Compound & Space group & System & Method & Remark & Result & experiment \\
\hline
Mn2TaMoO6 & R3 & - & r2SCAN+U & - & theoretical band gap 3.0 eV & - \\
TiSrO$_3$ & R$\bar{3}$ & - & r2SCANh & - & theoretical least direct gap 5.11 eV; density 4.64 g/cm³ & TiSrO3 (Pm-3m): density = 5.13 g/cm³ (specific gravity); TiSrO3 (cubic perovskite, Pm-3m): smallest direct gap = 3.77 eV (single crystal, 300 K, spectroscopic ellipsometry) \\
Rh$_3$FeO$_6$ & R3 & - & r2SCAN+U & - & largest atomic moment 3.89 μB; magnetisation 0.00 T; lead of parallel spins over the best other order -2 meV per magnetic atom & - \\
rhombohedral lacunar spinel Mo$_4$GaSe$_8$ & - & - & DFT-PBE & - & largest atomic moment 0.19 μB; magnetisation 0.04 T; lead of parallel spins over the best other order 1 meV per magnetic atom & - \\
NaK$_5$O$_2$Br$_2$ & Amm2 & - & DFT-HSE06 & - & theoretical band gap 2.5 eV & - \\
OsTiBaKO$_6$ & P4/nmm & - & r2SCAN+U & - & volume 12 Å³ per atom & - \\
LiMgMn6O8 & Fm-3m & - & DFT-r2SCAN & - & density 4.98 g/cm³; cohesive energy 4.91 eV/atom; states at Fermi level 0.20 per eV per atom & - \\
Cu$_5$LuS$_4$ & C2/c & - & DFT-HSE06 & - & theoretical least direct gap 2.40 eV & - \\
ZrLi$_2$Cs$_2$Te$_4$ & P4$_2$/mcm & - & DFT-PBE & - & volume 39 Å³ per atom & - \\
MnSr$_4$O$_5$ & Pmmm & - & DFT-r2SCAN & - & theoretical band gap 0.0 eV & - \\
CuLu$_2$Se$_3$Cl & R3m & - & r2SCAN+rVV10 & - & net magnetic moment 0.0 μB per atom & - \\
MgH$_2$ & Pn$\bar{3}$m & - & DFT-HSE06 & - & theoretical band gap 4.3 eV & - \\
FeZnO$_2$ & P$\bar{4}$m2 & - & r2SCAN+U & - & density 5.25 g/cm³; energy above competing phases 49 meV/atom & - \\
NbRaO$_3$ & Pm$\bar{3}$m & - & DFT-r2SCAN & - & formation energy -3.0 eV per atom & - \\
MnLi$_4$H$_6$ & Im$\bar{3}$m & - & DFT-r2SCAN & the magnetic order is undecided & largest atomic moment 0.76 μB; magnetisation 0.00 T; lead of parallel spins over the best other order -1 meV per magnetic atom & - \\
CaCs$_4$Sb$_2$ & R$\bar{3}$m & - & DFT-PBE & - & volume 63 Å³ per atom & - \\
Ag$_2$KBS$_3$ & C2/c & - & r2SCAN+rVV10 & - & volume 21 Å³ per atom & - \\
Mo$_2$VCrO$_6$ & R3 & - & r2SCAN+U & the magnetic order is undecided & largest atomic moment 2.46 μB; magnetisation 0.00 T & - \\
Na$_3$Cs$_3$Sb$_2$ & P$\bar{4}$m2 & - & r2SCAN+rVV10 & - & net magnetic moment 0.0 μB per atom & - \\
RbClO$_4$Ne & P6$_3$mc & - & DD-r2SCANH with spin-orbit coupling & - & theoretical band gap 11.2 eV & - \\
Sn$_2$Mn$_4$Ca & P4$_2$/mnm & - & DFT-r2SCAN & - & density 5.69 g/cm³; energy above competing phases 30 meV/atom; cohesive energy 3.31 eV/atom; states at Fermi level 0.18 per eV per atom & - \\
RbLiO & Pnma & - & DFT-PBE & - & formation energy -1.4 eV per atom & - \\
GdCu2 & P6/mmm & - & DFT-PBE & - & net magnetic moment 0.0 μB per atom & - \\
Rb3PdH5 & P4/mbm & - & DFT-r2SCAN & - & formation energy -0.3 eV per atom & - \\
CuRb$_3$F$_5$ & P4/mbm & - & DFT-r2SCAN & - & theoretical band gap 1.5 eV & - \\
NS$_2$AsF$_6$ & C2/m & - & r2SCAN+D4 & - & net magnetic moment 0.0 μB per atom & - \\
InCrO2 & R-3m & - & r2SCAN+U & - & density 6.53 g/cm³; energy above competing phases 23 meV/atom; states at Fermi level 0.01 per eV per atom & - \\
Cu2Zn2Ga3P5 & I-4m2 & - & DFT-r2SCAN & - & volume 18 Å³ per atom & - \\
coccinite (HgI$_2$) & - & - & DFT-HSE06 & - & theoretical band gap 2.0 eV & band gap = 2.1 eV (tetragonal (red), single crystal) \\
U$_2$AsN$_2$ & P$\bar{3}$m1 & - & DFT-PBE & - & theoretical band gap 0.0 eV & - \\
HfSrS$_4$ & P4$_2$/mmc & - & r2SCAN+rVV10 & - & density 5.13 g/cm³; energy above competing phases 185 meV/atom; cohesive energy 5.07 eV/atom & - \\
U$_3$Si$_2$ & P4/mbm & nonmagnetic calculation & DFT-r2SCAN & - & volume 20 Å³ per atom & - \\